DFT results

r2SCAN predicts that Rb2PbP4O12 [I-4] has a mean electron mass of 1.80 m_e. HSE06 predicts that CdZnS2 [Pmc2_1] has a computed band gap of 2.62 eV. r2SCAN predicts that TiMnGe [P-62m] has an absorption of a small sphere in water (400 to 700 nm) of 14 μm²/μm³ and an absorption of a small sphere in water (700 to 1350 nm) of 4.5 μm²/μm³. r2SCAN predicts that NaSi2N3 [Cmc2_1] has a volume of 10.5 Å³/atom. In the lab, it shows a volume of 10.59 Å³/atom (293 K, diffraction).